[DFT (PBEsol)] fcc nickel: elastic constant C12 = 185.5 GPa, elastic constant C44 = 152.3 GPa, largest spin moment on one atom = 0.708 μB, Poisson's ratio (Hill average) = 0.293, longitudinal speed of sound in a polycrystal = 6.370 km/s, transverse speed of sound in a polycrystal = 3.446 km/s [measured: C12 147.3 GPa (fcc), C44 118.5 GPa (single crystal, magnetically saturated), ordered moment 0.6 μB (fcc, for Ni, 0 K, neutron diffraction), Poisson's ratio 0.31 (fcc, 298 K), longitudinal speed of sound 5.83 km/s, transverse speed of sound 3.13 km/s (polycrystal)]
[DFT (PBEsol)] trigonal Al2Co (P-3m1): elastic constant C12 = 97.29 GPa, elastic constant C13 = 58.02 GPa, elastic constant C33 = 294.0 GPa, elastic constant C44 = 58.61 GPa, largest spin moment on one atom = 0.508 μB, Poisson's ratio (Hill average) = 0.281
[r2SCAN meta-GGA] bcc iron: elastic constant C12 = 157.4 GPa, elastic constant C44 = 99.49 GPa, largest spin moment on one atom = 2.716 μB, Poisson's ratio (Hill average) = 0.337, longitudinal speed of sound in a polycrystal = 5.854 km/s, transverse speed of sound in a polycrystal = 2.904 km/s [measured: C12 141 GPa (α, single crystal), C44 116 GPa (bcc, 250 K), ordered moment 2.175 μB (α, for Fe, 300 K, spin moment), Poisson's ratio 0.28 (α, 293 K), longitudinal speed of sound 5.85 km/s (polycrystal, 293 K), transverse speed of sound 3240 m/s (298 K, Armco iron)]
[RPBE] cubic CdMn (Pm-3m) (remark: not the ground state): elastic constant C12 = 59.19 GPa, elastic constant C44 = 56.36 GPa, largest spin moment on one atom = 3.883 μB, Poisson's ratio (Hill average) = 0.331
[DFT (PBEsol)] cubic praseodymium (Pr) (Fm-3m): elastic constant C12 = 19.40 GPa, elastic constant C44 = 41.54 GPa, largest spin moment on one atom = 1.611 μB [measured: Pr (α-dcph, P63/mmc): ordered moment 0.36 μB (for Pr)]
[DFT (PBEsol)] L12 FePd3: elastic constant C12 = 167.3 GPa, elastic constant C44 = 109.2 GPa, largest spin moment on one atom = 3.298 μB, Poisson's ratio (Hill average) = 0.325, longitudinal speed of sound in a polycrystal = 5.242 km/s, transverse speed of sound in a polycrystal = 2.668 km/s [measured: C44 90 GPa (L12 ordered (Cu3Au type), 80 K), ordered moment 2.73 μB (Cu3Au type, for Fe, 300 K, neutron diffraction and magnetization)]
[r2SCAN meta-GGA] VFe (Pm-3m) (remark: doubtful): elastic constant C12 = 51.02 GPa, elastic constant C44 = 99.17 GPa, largest spin moment on one atom = 2.379 μB [measured: ordered moment 0.9 μB (for Fe, ordered alloy, sublattice average, slight atomic disorder, neutron diffraction)]
[DFT (PBEsol)] L12 Ni3Pt, using the PtCu3 cell parameters: elastic constant C12 = 140.7 GPa, elastic constant C44 = 114.5 GPa, largest spin moment on one atom = 0.758 μB, Poisson's ratio (Hill average) = 0.290, longitudinal speed of sound in a polycrystal = 4.869 km/s, transverse speed of sound in a polycrystal = 2.646 km/s
[DFT-LDA] Co (Fm-3m): elastic constant C12 = 215.2 GPa, elastic constant C44 = 172.8 GPa, largest spin moment on one atom = 1.630 μB, Poisson's ratio (Hill average) = 0.299, longitudinal speed of sound in a polycrystal = 6.663 km/s, transverse speed of sound in a polycrystal = 3.567 km/s [measured: C12 160 GPa (298 K), C44 92 GPa (298 K), Poisson's ratio 0.337 (β (fcc), 298 K); Co (P63/mmc): transverse speed of sound 3.049 km/s (298 K); Co (cubic close-packed (fcc), nanocrystalline, Fm-3m): ordered moment 1.8 μB (film, 21.6 nm, for Co, 300 K, SQUID magnetometry); Co (hcp, P63/mmc): longitudinal speed of sound 5730 m/s (293 K)]
[DFT (PBEsol)] L12 NiFe3: elastic constant C12 = 146.3 GPa, elastic constant C44 = 152.7 GPa, largest spin moment on one atom = 1.820 μB, Poisson's ratio (Hill average) = 0.269, longitudinal speed of sound in a polycrystal = 5.911 km/s, transverse speed of sound in a polycrystal = 3.323 km/s
[DFT (PBE)] alabandite (manganese sulfide) (remark: not the ground state): elastic constant C12 = 24.60 GPa, elastic constant C44 = 38.44 GPa, largest spin moment on one atom = 4.000 μB, Poisson's ratio (Hill average) = 0.198, longitudinal speed of sound in a polycrystal = 4.911 km/s, transverse speed of sound in a polycrystal = 3.014 km/s [measured: C12 74 GPa (NaCl structure), C44 52 GPa (NaCl structure), ordered moment 5 μB (α, for Mn, 4.2 K)]
[SCAN] hexagonal gallium nitride (GaN) (P63/mmc), under 10 GPa: elastic constant C12 = 244.0 GPa
[DFT (PBE)] cubic Co3Nb (Pm-3m), using the NbRu3 cell parameters: elastic constant C12 = 58.88 GPa, elastic constant C44 = 75.60 GPa, largest spin moment on one atom = 0.845 μB, Poisson's ratio (Hill average) = 0.234, longitudinal speed of sound in a polycrystal = 4.329 km/s, transverse speed of sound in a polycrystal = 2.552 km/s
[DFT (PBE)] CoPtAl2 (Fm-3m), on the lattice of CoNiAl2: elastic constant C12 = 240.7 GPa, elastic constant C44 = 150.3 GPa, largest spin moment on one atom = 0.855 μB, Poisson's ratio (Hill average) = 0.336, longitudinal speed of sound in a polycrystal = 6.242 km/s, transverse speed of sound in a polycrystal = 3.103 km/s
[DFT (PBEsol)] hexagonal CoRh (P-6m2): elastic constant C12 = 166.2 GPa, elastic constant C13 = 135.2 GPa, elastic constant C33 = 444.2 GPa, elastic constant C44 = 105.0 GPa, largest spin moment on one atom = 1.913 μB
[DFT-LDA] rhombohedral AgNi (R-3m): elastic constant C12 = 146.1 GPa, elastic constant C13 = 116.4 GPa, elastic constant C33 = 305.9 GPa, elastic constant C44 = 57.11 GPa, largest spin moment on one atom = 0.144 μB, Poisson's ratio (Hill average) = 0.339
[PW91] L12 Ni3Fe (Pm-3m): elastic constant C12 = 155.8 GPa, elastic constant C44 = 128.3 GPa, largest spin moment on one atom = 2.851 μB, Poisson's ratio (Hill average) = 0.292, longitudinal speed of sound in a polycrystal = 6.089 km/s, transverse speed of sound in a polycrystal = 3.299 km/s [measured: C12 148 GPa (298 K), C44 123 GPa (rectangular parallelepiped resonance), ordered moment 3.1 μB (single crystal, for Fe, 300 K, atomically ordered, neutron scattering)]
[DFT (PBEsol)] L12 Pt3Fe (Pm-3m) (remark: not the ground state): elastic constant C12 = 211.7 GPa, elastic constant C44 = 115.6 GPa, largest spin moment on one atom = 3.185 μB, Poisson's ratio (Hill average) = 0.338, longitudinal speed of sound in a polycrystal = 4.527 km/s, transverse speed of sound in a polycrystal = 2.237 km/s [measured: ordered moment 3.3 μB (for Fe)]
[DFT (PBEsol)] CuCl (Fm-3m) (remark: doubtful): elastic constant C12 = 68.06 GPa, Poisson's ratio (Hill average) = 0.435, longitudinal speed of sound in a polycrystal = 4.120 km/s [measured: CuCl (zincblende, F-43m): Poisson's ratio 0.396 (Hill average from single-crystal stiffnesses, ultrasonic pulse), longitudinal speed of sound 3.512 km/s (Hill average from single-crystal stiffnesses, ultrasonic pulse)]
[DFT (PBE)] cubic manganese (Mn) (Im-3m) (remark: not the ground state): elastic constant C12 = 235.7 GPa, elastic constant C44 = 138.3 GPa, largest spin moment on one atom = 0.883 μB [measured: Mn (I-43m): ordered moment 0.2 μB (for Mn)]
[WC] cubic vanadium monoselenide (VSe) (Fm-3m) (remark: not the ground state): elastic constant C12 = 29.76 GPa, elastic constant C44 = 3.79 GPa, largest spin moment on one atom = 2.356 μB, Poisson's ratio (Hill average) = 0.388
[DFT (PBE)] D03 triiron silicide: elastic constant C12 = 180.8 GPa, elastic constant C44 = 143.7 GPa, largest spin moment on one atom = 2.513 μB, Poisson's ratio (Hill average) = 0.307, longitudinal speed of sound in a polycrystal = 6.806 km/s, transverse speed of sound in a polycrystal = 3.592 km/s [measured: C12 156 GPa (single crystal, 293 K, ultrasonic), C44 135 GPa (single crystal, 293 K, ultrasonic), ordered moment 2.4 μB (for Fe)]
[DFT-LDA] Heusler SnMnNi2 (Fm-3m): elastic constant C12 = 174.2 GPa, elastic constant C44 = 70.79 GPa, largest spin moment on one atom = 3.235 μB, Poisson's ratio (Hill average) = 0.404
[DFT (PBE)] cubic Co3Rh (Pm-3m): elastic constant C12 = 163.8 GPa, elastic constant C44 = 137.6 GPa, largest spin moment on one atom = 1.758 μB, Poisson's ratio (Hill average) = 0.296, longitudinal speed of sound in a polycrystal = 5.757 km/s, transverse speed of sound in a polycrystal = 3.096 km/s